Computed values

In8NAs4Sb3 (space group P3m1) | PET-OMAD-S (machine-learned potential) | atomic volume 28.8 Å³ per atom
barium manganite (space group P6_3mc), +1.5% biaxial strain in the (0001) plane | PBEsol+U | maximum spin magnetic moment on a single atom 2.719 μB; vs observed: unstrained BaMnO3 (P63/mmc): ordered moment = 1.31 μB (for Mn, 1.7 K, neutron powder diffraction)